First-principles data

We ran DFT (r2SCAN) on MgTaNbO6 (P21212) (at 600 K) and found that its κ_lat is 3.1 W/(m K), its lattice thermal conductivity without isotope scattering is 3.1 W/(m K), its lattice thermal conductivity at a grain size of 100 nm is 2.5 W/(m K), its lattice heat diffusivity is 0.93 mm²/s, its volumetric heat capacity at constant volume is 3.34 MJ/(m³ K) and its heat-capacity-weighted anharmonic linewidth (% of frequency) is 3.6. When PtMgSr2O6 (R-3) (at 300 kelvin) is calculated with DFT (r2SCAN), the κ_lat is 1.9 W/(m K), the lattice thermal conductivity without isotope scattering is 1.9 W/(m K), the lattice thermal conductivity at a grain size of 100 nm is 1.8 W/(m K), the lattice heat diffusivity is 0.69 mm²/s, the volumetric heat capacity at constant volume is 2.71 MJ/(m³ K) and the heat-capacity-weighted anharmonic linewidth (% of frequency) is 3.5. We ran DFT (r2SCAN) on Er2S3 (Pnma) (at 600 kelvin) and found that its κ_lat is 1.8 W/(m K), its lattice thermal conductivity without isotope scattering is 1.8 W/(m K), its lattice thermal conductivity at a grain size of 100 nm is 1.5 W/(m K), its lattice heat diffusivity is 0.90 mm²/s, its volumetric heat capacity at constant volume is 1.94 MJ/(m³ K) and its heat-capacity-weighted anharmonic linewidth (% of frequency) is 4.1. When SrRhRuO6 (P312) (at 300 K) is calculated with DFT (r2SCAN), the phononic part of the thermal conductivity for heat flow along the crystallographic a axis is 6.9 W/(m K), the lattice thermal conductivity along the b axis is 6.9 W/(m K) and the κ_lat (c axis) is 3.0 W/(m K). When SnCrBiO6 (P42nm) (at 300 kelvin) is calculated with r²SCAN+U, the κ_lat is 20 W/(m K), the lattice thermal conductivity without isotope scattering is 21 W/(m K), the lattice thermal conductivity at a grain size of 100 nm is 9.8 W/(m K), the lattice heat diffusivity is 7.8 mm²/s, the volumetric heat capacity at constant volume is 2.62 MJ/(m³ K) and the heat-capacity-weighted anharmonic linewidth (% of frequency) is 0.84. We ran r²SCAN+U on CaCoC2O6 (R-3) (at 600 kelvin) and found that its phononic part of the thermal conductivity for heat flow along the crystallographic a axis is 3.1 W/(m K), its lattice thermal conductivity along the b axis is 3.1 W/(m K) and its κ_lat (c axis) is 2.5 W/(m K). We ran DFT (r2SCAN) on TiMnIrSi (F-43m) (at 600 K) and found that its κ_lat is 8.3 W/(m K), its lattice thermal conductivity without isotope scattering is 8.4 W/(m K), its lattice thermal conductivity at a grain size of 100 nm is 6.2 W/(m K), its lattice heat diffusivity is 2.6 mm²/s, its volumetric heat capacity at constant volume is 3.15 MJ/(m³ K) and its heat-capacity-weighted anharmonic linewidth (% of frequency) is 1.1. When Gd2GeO5 (C2/c) (at 600 kelvin) is calculated with DFT (r2SCAN), the κ_lat is 1.5 W/(m K), the lattice thermal conductivity without isotope scattering is 1.5 W/(m K), the lattice thermal conductivity at a grain size of 100 nm is 1.4 W/(m K), the lattice heat diffusivity is 0.58 mm²/s, the volumetric heat capacity at constant volume is 2.63 MJ/(m³ K) and the heat-capacity-weighted anharmonic linewidth (% of frequency) is 5.2. We ran r²SCAN+rVV10 on InCl3 (C2/m) (at 600 kelvin) and found that its κ_lat is 1.1 W/(m K), its lattice thermal conductivity without isotope scattering is 1.1 W/(m K), its lattice thermal conductivity at a grain size of 100 nm is 0.96 W/(m K), its lattice heat diffusivity is 0.73 mm²/s, its volumetric heat capacity at constant volume is 1.55 MJ/(m³ K) and its heat-capacity-weighted anharmonic linewidth (% of frequency) is 6.4. When Ca3BN3 (P4/mmm) (at 600 kelvin) is calculated with DFT (r2SCAN), the phononic part of the thermal conductivity for heat flow along the crystallographic a axis is 5.9 W/(m K), the lattice thermal conductivity along the b axis is 5.9 W/(m K) and the κ_lat (c axis) is 2.4 W/(m K). When Ca5Ge3O11 (P-1) (at 300 K) is calculated with DFT (r2SCAN), the phononic part of the thermal conductivity for heat flow along the crystallographic a axis is 2.2 W/(m K), the lattice thermal conductivity along the b axis is 2.2 W/(m K) and the κ_lat (c axis) is 1.5 W/(m K). When CdK4P2 (R-3m) (at 300 kelvin) is calculated with r²SCAN+rVV10, the phononic part of the thermal conductivity for heat flow along the crystallographic a axis is 1.6 W/(m K), the lattice thermal conductivity along the b axis is 1.6 W/(m K) and the κ_lat (c axis) is 1.4 W/(m K). When BiCa2H (P4/nmm) (at 300 kelvin) is calculated with DFT (r2SCAN), the κ_lat is 3.3 W/(m K), the lattice thermal conductivity without isotope scattering is 3.3 W/(m K), the lattice thermal conductivity at a grain size of 100 nm is 2.4 W/(m K), the lattice heat diffusivity is 2.3 mm²/s, the volumetric heat capacity at constant volume is 1.41 MJ/(m³ K) and the heat-capacity-weighted anharmonic linewidth (% of frequency) is 2.4. We ran DFT (r2SCAN) on Mg3Ta2O8 (Cmce) (at 600 K) and found that its phononic part of the thermal conductivity for heat flow along the crystallographic a axis is 4.6 W/(m K), its lattice thermal conductivity along the b axis is 3.5 W/(m K) and its κ_lat (c axis) is 4.5 W/(m K). When MgAg2F8 (P21/c) (at 600 kelvin) is calculated with DFT (r2SCAN), the κ_lat is 1.2 W/(m K), the lattice thermal conductivity without isotope scattering is 1.2 W/(m K), the lattice thermal conductivity at a grain size of 100 nm is 1.2 W/(m K), the lattice heat diffusivity is 0.42 mm²/s, the volumetric heat capacity at constant volume is 2.96 MJ/(m³ K) and the heat-capacity-weighted anharmonic linewidth (% of frequency) is 7.8. We ran r²SCAN+U on U2CoO6 (P321) (at 300 kelvin) and found that its phononic part of the thermal conductivity for heat flow along the crystallographic a axis is 4.4 W/(m K), its lattice thermal conductivity along the b axis is 4.4 W/(m K) and its κ_lat (c axis) is 6.3 W/(m K). When LiNbO3-type TiZnO3 (R3c) (at 600 kelvin) is calculated with DFT (r2SCAN), the phononic part of the thermal conductivity for heat flow along the crystallographic a axis is 2.9 W/(m K), the lattice thermal conductivity along the b axis is 2.9 W/(m K) and the κ_lat (c axis) is 3.1 W/(m K). We ran DFT (r2SCAN) on HfBaSi3O9 (P-6c2) (at 300 kelvin) and found that its phononic part of the thermal conductivity for heat flow along the crystallographic a axis is 2.3 W/(m K), its lattice thermal conductivity along the b axis is 2.3 W/(m K) and its κ_lat (c axis) is 3.7 W/(m K). When Li2BeSiTe4 (I-4) (at 600 K) is calculated with r²SCAN+rVV10, the phononic part of the thermal conductivity for heat flow along the crystallographic a axis is 2.4 W/(m K), the lattice thermal conductivity along the b axis is 2.4 W/(m K) and the κ_lat (c axis) is 3.1 W/(m K). We ran DFT (r2SCAN) on Sm3SbO3 (C2/m) (at 300 K) and found that its κ_lat is 2.7 W/(m K), its lattice thermal conductivity without isotope scattering is 2.7 W/(m K), its lattice thermal conductivity at a grain size of 100 nm is 2.0 W/(m K), its lattice heat diffusivity is 1.5 mm²/s, its volumetric heat capacity at constant volume is 1.82 MJ/(m³ K) and its heat-capacity-weighted anharmonic linewidth (% of frequency) is 3.0. We ran r²SCAN+rVV10 on ordered W0.25Mo0.75Se2 (P-6m2) (at 300 kelvin) and found that its κ_lat is 34 W/(m K), its lattice thermal conductivity without isotope scattering is 37 W/(m K), its lattice thermal conductivity at a grain size of 100 nm is 15 W/(m K), its lattice heat diffusivity is 18 mm²/s, its volumetric heat capacity at constant volume is 1.84 MJ/(m³ K) and its heat-capacity-weighted anharmonic linewidth (% of frequency) is 0.27. When Zn2SiO4-V (at 600 kelvin) is calculated with DFT (r2SCAN), the κ_lat is 2.9 W/(m K), the lattice thermal conductivity without isotope scattering is 2.9 W/(m K), the lattice thermal conductivity at a grain size of 100 nm is 2.5 W/(m K), the lattice heat diffusivity is 0.76 mm²/s, the volumetric heat capacity at constant volume is 3.79 MJ/(m³ K) and the heat-capacity-weighted anharmonic linewidth (% of frequency) is 6.2. When Ba7CrB6O18 (P-1) (at 600 kelvin) is calculated with r²SCAN+U, the phononic part of the thermal conductivity for heat flow along the crystallographic a axis is 0.79 W/(m K), the lattice thermal conductivity along the b axis is 0.80 W/(m K) and the κ_lat (c axis) is 0.83 W/(m K). We ran r²SCAN+rVV10 on CrPS4 (P-1) (at 300 kelvin) and found that its κ_lat is 7.3 W/(m K), its lattice thermal conductivity without isotope scattering is 7.4 W/(m K), its lattice thermal conductivity at a grain size of 100 nm is 4.8 W/(m K), its lattice heat diffusivity is 4.6 mm²/s, its volumetric heat capacity at constant volume is 1.60 MJ/(m³ K) and its heat-capacity-weighted anharmonic linewidth (% of frequency) is 0.80. As measured, In2Te3 (sphalerite (high-temperature form), F-43m) has a thermal conductivity of 0.8 W/(m K) (approximate). When In2Te3 (Imm2) (at 300 kelvin) is calculated with r²SCAN+rVV10, the κ_lat is 1.8 W/(m K), the lattice thermal conductivity without isotope scattering is 1.8 W/(m K), the lattice thermal conductivity at a grain size of 100 nm is 1.4 W/(m K), the lattice heat diffusivity is 1.6 mm²/s, the volumetric heat capacity at constant volume is 1.12 MJ/(m³ K) and the heat-capacity-weighted anharmonic linewidth (% of frequency) is 1.9. When AgLi2SbS4 (I-4) (at 300 kelvin) is calculated with DFT (r2SCAN), the κ_lat is 1.5 W/(m K), the lattice thermal conductivity without isotope scattering is 1.5 W/(m K), the lattice thermal conductivity at a grain size of 100 nm is 0.91 W/(m K), the lattice heat diffusivity is 0.93 mm²/s, the volumetric heat capacity at constant volume is 1.63 MJ/(m³ K) and the heat-capacity-weighted anharmonic linewidth (% of frequency) is 4.0. When CaFe2O4-type Dy2BaO4 (at 300 kelvin) is calculated with DFT (r2SCAN), the κ_lat is 5.8 W/(m K), the lattice thermal conductivity without isotope scattering is 5.8 W/(m K), the lattice thermal conductivity at a grain size of 100 nm is 4.0 W/(m K), the lattice heat diffusivity is 2.5 mm²/s, the volumetric heat capacity at constant volume is 2.28 MJ/(m³ K) and the heat-capacity-weighted anharmonic linewidth (% of frequency) is 2.3. We ran DFT (r2SCAN) on AlCuTeS (I212121) (at 300 kelvin) and found that its κ_lat is 4.2 W/(m K), its lattice thermal conductivity without isotope scattering is 4.2 W/(m K), its lattice thermal conductivity at a grain size of 100 nm is 2.1 W/(m K), its lattice heat diffusivity is 2.5 mm²/s, its volumetric heat capacity at constant volume is 1.67 MJ/(m³ K) and its heat-capacity-weighted anharmonic linewidth (% of frequency) is 3.8. We ran r²SCAN+rVV10 on MoRb2O2S2 (C2/c) (at 300 kelvin) and found that its phononic part of the thermal conductivity for heat flow along the crystallographic a axis is 0.99 W/(m K), its lattice thermal conductivity along the b axis is 0.96 W/(m K) and its κ_lat (c axis) is 0.83 W/(m K). We ran r²SCAN+rVV10 on Al2Ca5Sb6 (Pbam) (at 600 kelvin) and found that its phononic part of the thermal conductivity for heat flow along the crystallographic a axis is 0.83 W/(m K), its lattice thermal conductivity along the b axis is 0.82 W/(m K) and its κ_lat (c axis) is 1.4 W/(m K). When rhodonite (MnSiO3) (at 600 kelvin) is calculated with r²SCAN+U, the phononic part of the thermal conductivity for heat flow along the crystallographic a axis is 1.4 W/(m K), the lattice thermal conductivity along the b axis is 1.5 W/(m K) and the κ_lat (c axis) is 1.7 W/(m K). As measured, CdP2 (P43212) has a thermal conductivity of 15 W/(m K) (single crystal, 300 K). When β-CdP2 (P43212) (at 300 kelvin) is calculated with DFT (r2SCAN), the κ_lat is 8.3 W/(m K), the lattice thermal conductivity without isotope scattering is 8.5 W/(m K), the lattice thermal conductivity at a grain size of 100 nm is 2.6 W/(m K), the lattice heat diffusivity is 5.3 mm²/s, the volumetric heat capacity at constant volume is 1.56 MJ/(m³ K) and the heat-capacity-weighted anharmonic linewidth (% of frequency) is 1.1.